DFT results

Calculations on orthorhombic LiMgLa2Ru2Si4 [C222] ((001) plane strained biaxially by +3%, remaining dimensions unchanged) with GGA-PBEsol yield a density of states within about 0.2 eV of the Fermi energy of 0.795 states/eV per atom, an E_strain of 23.43 meV atom⁻¹ and a half-trace of the in-plane stress tensor (compression negative) of 6.452 GPa.
With r²SCAN, we obtain for tetragonal intermetallic Nb3W4Mo [I4/mmm] (under 2.5 GPa pressure) a density of states within about 0.4 eV of the Fermi energy of 0.506 states/eV per atom.
With HSE, we obtain for cubic intermetallic TiMnPtIn [F-43m] (using the TiMnPtAl cell parameters) (remark: doubtful: a missing or small moment may come from starting with too little spin, or none) a magnetization M of 0.00 μB per atom.
With SevenNet-l3i5 (machine-learned potential), we obtain for cubic manganese osmium silicide Mn2OsSi [F-43m] (remark: without LO-TO splitting) an ω_max(Γ) of 284 cm-1.
With r²SCAN, we obtain for rhombohedral intermetallic Sc2Rh4ZnIn [R-3m] a compression modulus of 166 GPa.
With HSE, we obtain for tetragonal Mg2La2Sb2As [I4/mmm] a density of states within about 0.2 eV of the Fermi energy of 0.315 states/eV per atom, a Hill-averaged shear modulus GH of 34.28 GPa, an E_VRH of 84.99 GPa, an elastic tensor component C11 of 118.7 GPa, an elastic tensor component C12 of 30.34 GPa and an elastic tensor component C13 of 20.36 GPa.
With PBEsol+DMFT, we obtain for monoclinic iron silicide FeSi [P21/c] a largest paramagnetic-state d-shell local moment at long times of 0.438 μB, a largest unscreened (instantaneous) d-shell local moment of 1.680 μB and a quasiparticle mass enhancement of 1.566.
With GGA-PBEsol, we obtain for tetragonal iron indium sulfide FeIn2S4 [I-4] ((110) plane strained biaxially by -1.5%, remaining dimensions unchanged) a density of states within about 0.2 eV of the Fermi energy of 0.518 states/eV per atom, a spin polarization near the Fermi level of -99.97 %, a maximum spin magnetic moment on a single atom of 3.157 μB, an E_strain of 2.883 meV atom⁻¹ and a half-trace of the in-plane stress tensor (compression negative) of -1.274 GPa.
Calculations on TiMnCo6 [P4/mmm] (+0.5% biaxial strain in the (001) plane) with GGA-PBEsol yield a cell parameter a of 3.484 Å, a c-axis lattice parameter of 6.954 Å, a crystal density of 8.980 g cm⁻³, a nearest-neighbor distance averaged over all atoms of 2.418 Å, a minimum first-shell distance around Co of 2.403 Å and a maximum first-shell bond length around cobalt of 2.520 Å.
With GGA-PBEsol, we obtain for PdSnF6 [R-3m] (remark: doubtful: the cell is unstable against strain in DFT) an elastic tensor component C11 of 44.95 GPa, an elastic tensor component C12 of 80.66 GPa, an elastic tensor component C13 of 54.15 GPa, an elastic tensor component C33 of 150.3 GPa and an elastic tensor component C44 of 22.84 GPa.
With HSE, we obtain for tetragonal intermetallic NbAl4 [I4/m] a volume per atom of 16.1 Å³/atom.
Calculations on tetragonal intermetallic Ag9Au [P4/m] with r2SCAN+D4 (remark: doubtful: it includes the strain energy of another functional's geometry) yield an E_form of -0.03 eV atom⁻¹.
Calculations on rhombohedral lead cadmium tin telluride Pb3CdSnTe5 [R3m] with TPSSh yield a calculated bandgap of 0.80 eV.
With vdW-DF, we obtain for triclinic silver gold indium antimonide AgAu5In4Sb4 [P-1] (ε_biax = +1% in the (100) plane) a density of states within about 0.4 eV of the Fermi energy of 0.383 states/eV per atom.
With mBEEF, we obtain for Sc4NiPt3Cu4Sn4 [P-43m] a density of states within about 0.4 eV of the Fermi energy of 0.342 states/eV per atom.
Calculations on cubic PtSTe [F-43m] with HSE yield a calculated bandgap of 1.15 eV.
With LAK, we obtain for tetragonal intermetallic YLu2Au3 [P4/mmm] a density of states within about 0.2 eV of the Fermi energy of 0.490 states/eV per atom.
Calculations on Hf2TiS6 [P-31m] with rev-vdW-DF2 yield a volume per atom of 20.9 Å³/atom.
With MACE-MPA-0 (machine-learned potential), we obtain for cubic intermetallic TiCo4Cu [F-43m] a compression modulus of 194 GPa.
With r²SCAN, we obtain for BaCu4As2 [R-3m] (-1.6% biaxial strain in the (0001) plane) a volume per atom of 17.5 Å³/atom. When unstrained BaCu4As2 (R-3m) is measured, the volume is 18.09 Å³/atom (diffraction).
With GGA-PBEsol, we obtain for tetragonal HfTiGe2O8 [I-4] (ε_biax = +0.8% in the (001) plane) a strong optical absorption onset E_onset at 10 μm⁻¹ of 2.738 eV, a spectral reflectance at 589 nm of 19.76 %, a n(589 nm) of 2.601, an extinction coefficient at 589 nm of 0.000, a n(193 nm) of 2.117 and an extinction coefficient at 193 nm of 1.307.
Calculations on orthorhombic lutetium copper oxide LuCuO3 [Pbcm] (+2.25% [010]/[001] shear strain) with MACE-MPA-0 (machine-learned potential) yield an E_strain of 1.061 meV atom⁻¹ and a stress in shear of 1.270 GPa.
Calculations on Te2SeSO8 [Cm] (-0.5% uniaxial strain along [010]) with r²SCAN yield a directionally averaged hole effective mass (harmonic mean) of 3.514 m_e, an E_strain of 0.332 meV atom⁻¹ and a uniaxial stress (tension positive) of -1.167 GPa.
Calculations on monoclinic Zr4CoNiGe2Si2 [Cm] with PET-OMat-S (machine-learned potential) yield a volume per atom of 16.5 Å³/atom.
Calculations on orthorhombic LuGeSi [Cmcm] with HSE yield a minimum optical phonon frequency ω_min at the Γ point (imaginary modes negative) of 83.10 cm-1.
Calculations on rhombohedral intermetallic Ta5W3 [R32] (+2% [0001] uniaxial strain) with HSE yield a calculated bandgap of 0.00 eV.
With PBEsol+DMFT, we obtain for tetragonal intermetallic CrCoPt6 [P4mm] (ε_biax = +2% in the (001) plane) a largest paramagnetic-state d-shell local moment at long times of 3.452 μB and a largest unscreened (instantaneous) d-shell local moment of 3.716 μB.
Calculations on tetragonal CsNa2PO4 [I-42m] with DD-RSH-CAM yield a calculated bandgap of 8.31 eV.
With GGA-PBEsol, we obtain for orthorhombic yttrium gallium oxide Y3GaO6 [Cmc21] (+2.4% [100] uniaxial strain) an E_strain of 4.869 meV atom⁻¹ and a uniaxial stress (tension positive) of 5.166 GPa.
Calculations on CO2 phase I (+1.5% [110] uniaxial strain) with r2SCAN+rVV10 (remark: doubtful) yield a directionally averaged hole effective mass (harmonic mean) of 5.242 m_e.
With rVV10, we obtain for tetragonal intermetallic Mn3FeCo4 [P4/mmm] a calculated bandgap of 0.00 eV.
Calculations on LuAu4 [C2/m] with r²SCAN yield a calculated bandgap of 0.00 eV.